{"compound": "tetragonal ordered Al0.5In0.5N", "space_group": "P4/mmm", "method": "GGA-PBEsol", "mean atomic volume [A^3/atom]": 10.9}
{"compound": "monoclinic SiO2", "space_group": "C2/c", "system": "[100] axis strained uniaxially by -0.75%", "method": "Tersoff (force field)", "mean atomic volume [A^3/atom]": 16.0, "measured": "unstrained SiO2 (P3221): volume = 12.56 Å³/atom (diffraction)"}